Computed values

Hf4InAl (space group P-6m2) by HSE06 (remark: doubtful: it includes the strain energy of another functional's geometry) => formation energy from the elements -0.21 eV per atom
SrPdAl3 (space group I4mm), +1.12% shear strain between [001] and [110] by PBEsol (remark: without LO-TO splitting) => highest optical phonon frequency at Γ 312 cm⁻¹
Ti3In2 (space group R-3m) by r²SCAN (remark: doubtful) => formation energy from the elements -0.21 eV per atom
TaIrSi (space group F-43m), -3% uniaxial strain along [111] by PET-MAD-S 1.6 (machine-learned potential) => mean atomic volume 17.2 Å^3/atom [experiment: unstrained TaIrSi (Pnma): volume 14.64 Å³/atom (diffraction)]
Tl2ZnF4 (space group I4/mmm) by HSE06 => calculated Eg^dir 4.915 eV
CuC2NH2I (space group P-1) by BEEF-vdW (remark: doubtful) => hole eff. mass (directional harmonic avg.) 1.224 m_0
Ir2Cu2Ni (space group C2/m) by HSE03 => mean atomic volume 13.0 Å^3/atom
B3As2Sb (space group P3m1) by r²SCAN => formation energy from the elements 0.10 eV per atom
LaPt4Al3 (space group R-3m) by LDA => density of electronic states g(E) within roughly 0.2 eV on either side of the Fermi level 0.287 states/eV per atom
SrZrN2 (space group R-3m) by PET-OMat-S (machine-learned potential) => mean atomic volume 14.7 Å^3/atom
Hf3ZrN3 (space group R3m) by optB86b-vdW (remark: doubtful: it includes the strain energy of another functional's geometry) => formation energy from the elements -1.70 eV per atom
chalcopyrite MgGeP2, +0.8% uniaxial strain along [001] by r²SCAN (remark: without LO-TO splitting) => highest optical phonon frequency at Γ 389 cm⁻¹
ZrTiSi2 (space group Amm2) by PBEsol (remark: doubtful: it relaxed to a cell whose proportions differ from the given one's by over 8%) => mean atomic volume 16.0 Å^3/atom
Ta2Ti4CN2 (space group C2) by r²SCAN => Ti-site bond length averaged over the 3 nearest neighbours 2.117 angstrom
MgScRhSn (space group F-43m) by HISS => calculated band gap 0.00 eV
Co2GaGe2 (space group P-3m1) by r²SCAN => unit-cell edge length a 4.052 angstrom, lattice parameter c 4.721 angstrom, mass per unit volume 8.236 g/cm3, average nearest-neighbor distance ⟨dNN⟩ 2.376 angstrom
CdZn2O3 (space group P3m1) by SCAN0 => calculated Eg^dir 2.313 eV
Ga7P2As4Sb (space group R3m) by r²SCAN+D3(BJ) => mean atomic volume 22.5 Å^3/atom
D019 Ti3Ga (space group P6_3/mmc) by HSE06 => mean atomic volume 16.1 Å^3/atom [experiment: volume 16.54 Å³/atom (diffraction)]
Sc2Y (space group I4/mmm) by revTPSS => formation energy from the elements 0.07 eV per atom
SnS2 (space group Pna2_1) by HSE06 => calculated band gap 2.91 eV [experiment: SnS2 (P-3m1): band gap 2.28 eV (single crystal, p-type, halogen-free vapor transport, 5% excess sulfur)]
InGaN2 (space group P-4m2), +2% biaxial strain in the (100) plane by PBEsol => energy relative to the unstrained structure 10.14 meV/atom, ⟨σ∥⟩ (tension positive) 6.069 GPa
BaLaPd2Sb2 (space group P-3m1) by r²SCAN => formation energy from the elements -1.18 eV per atom
matlockite-type PbFI by PET-MAD-S 1.6 (machine-learned potential) (remark: doubtful: it relaxed to a cell whose proportions differ from the given one's by over 8%) => formation energy from the elements -1.76 eV per atom
In2Ti2O7 (space group C2/m), -1% biaxial strain in the (001) plane by PBEsol => lowest Γ-point phonon frequency excluding acoustic modes (imaginary reported as negative) 96.30 cm⁻¹
BeCu2GeS4 (space group I-42m) by PBEsol => shear modulus (VRH average) 41.20 GPa, Hill Young's modulus EH 107.3 GPa, C11 122.8 GPa, C12 71.60 GPa, C13 73.63 GPa
Ta9Sn2Pb (space group C2/m), -3.6% biaxial strain in the (100) plane by r²SCAN (remark: without LO-TO splitting) => highest optical phonon frequency at Γ 214 cm⁻¹
Ba2TiSnO6 (space group Fm-3m), at 1.5 GPa by r²SCAN => mean atomic volume 13.3 Å^3/atom
IrPtSn4 (space group P4/mmm) by HISS+SOC => calculated band gap 0.00 eV
VTaP2 (space group P-3m1) by HSE06 => density of electronic states g(E) within roughly 0.2 eV on either side of the Fermi level 0.326 states/eV per atom, mean Fermi velocity ⟨vF⟩ 3.218 10⁵ m/s
HfTaPd10 (space group C2/m) by TM => formation energy from the elements -0.50 eV per atom
GdCuOSe (space group P4/nmm) by HSE06 => magnetic moment per atom 1.75 μB per atom